CdTb2O2Cl4 (P-3m1, no. 164) was studied in r2SCAN+rVV10, where its average volume per atom equals 21 Å^3/atom.

FeNi2LiO4 (Cmmm, no. 65) was studied in r2SCAN+U, where its average volume per atom equals 9 Å^3/atom.

Within r2SCAN+rVV10, Sb2SiS4F4 (C2, no. 5) is found to have an average volume per atom of 24 Å^3/atom.

Within r2SCAN+rVV10, Ba3NaSiSb (Pmn21, no. 31) is found to have an average volume per atom of 37 Å^3/atom.

Within r²SCAN, Tl2HgBr4 (P4/mmm) is found to have an average volume per atom of 32 Å^3/atom.

Within r2SCAN+rVV10, TiScP2 (R-3m, no. 166) is found to have an average volume per atom of 17 Å^3/atom.

Within r²SCAN, ZnCH2F4 (F-43m, no. 216) is found to have an average volume per atom of 11 Å^3/atom.

Within r²SCAN, WLiSiN3 (P63mc, no. 186) is found to have an average volume per atom of 10 Å^3/atom.

Within HSE, Ba3AsN (P63/mmc) is found to have an average volume per atom of 31 Å^3/atom.

TiO2 (titania) (I4/mmm, no. 139) was studied in r²SCAN, where its average volume per atom equals 12 Å^3/atom. When TiO2 (P42/mnm) is measured, the volume is 10.41 Å³/atom (diffraction).

Within r2SCAN+rVV10, LuAsO4 (I41/amd) is found to have an average volume per atom of 12 Å^3/atom. In experiments on LuAsO4 (I41/amd), the volume is 12.53 Å³/atom (diffraction).

YSc2Zr4Ir3 (P4/mbm) was studied in r²SCAN, where its average volume per atom equals 22 Å^3/atom.

SrLiP (P-6m2, no. 187) was studied in r²SCAN, where its average volume per atom equals 23 Å^3/atom.

SrGeSeS (Pmc21) was studied in r2SCAN+rVV10, where its average volume per atom equals 24 Å^3/atom.

La2CF (P-3m1, no. 164) was studied in r²SCAN, where its average volume per atom equals 22 Å^3/atom.

SnBr2 (stannous bromide) (Pnma, no. 62) was studied in r2SCAN+rVV10, where its average volume per atom equals 31 Å^3/atom.

TaRbOCl4 (P4, no. 75) was studied in r2SCANh, where its average volume per atom equals 27 Å^3/atom.

tetragonal Ni2BaAs2 was studied in r²SCAN, where its average volume per atom equals 20 Å^3/atom.

Zn2Pt2Sr (I4/mmm, no. 139) was studied in r²SCAN, where its average volume per atom equals 20 Å^3/atom.

BiTeBr (bismuth telluride bromide) (P3m1, no. 156) was studied in HSE06+D3, where its average volume per atom equals 33 Å^3/atom.

OsTi3Na4O12 (R3c, no. 161) (nonmagnetic calculation) was studied in r²SCAN, where its average volume per atom equals 11 Å^3/atom.

AgSb2Se3I (P21/m, no. 11) was studied in r²SCAN, where its average volume per atom equals 29 Å^3/atom.

Within HSE, SnYSbO6 (P21/c, no. 14) is found to have an average volume per atom of 12 Å^3/atom.

Within HSE, HgCa2AsP (Cmc21, no. 36) is found to have an average volume per atom of 25 Å^3/atom.

Within r2SCAN+rVV10, SnNb2O6 (tin niobate) (P-31m, no. 162) is found to have an average volume per atom of 14 Å^3/atom. Measurements on SnNb2O6 (C2/c) find a volume of 12.87 Å³/atom (diffraction).

Within GGA-PBEsol, ThSnSe (P4/nmm) is found to have an average volume per atom of 26 Å^3/atom.

Within r²SCAN, MoNbRbO6 (Cc, no. 9) is found to have an average volume per atom of 16 Å^3/atom.

Within HSE, TiNa2O3 (C2/c, no. 15) is found to have an average volume per atom of 11 Å^3/atom.

Within r²SCAN, TlSbSe2 (Fd-3m, no. 227) is found to have an average volume per atom of 29 Å^3/atom. Measurements on TlSbSe2 (Cmmm) find a volume of 28.21 Å³/atom (diffraction).

Co2V2O7 (P21/c) was studied in r2SCAN+U, where its average volume per atom equals 12 Å^3/atom. As measured, it has a volume of 11.71 Å³/atom (diffraction).

Within r2SCAN+D4, Y2O2(CN2) (yttrium dioxymonocyanamide) (P-3m1, no. 164) is found to have an average volume per atom of 14 Å^3/atom.

Within r²SCAN, MoO2Cl2·H2O (Pmn21, no. 31) is found to have an average volume per atom of 16 Å^3/atom. Experiment gives it a volume of 15.51 Å³/atom (diffraction).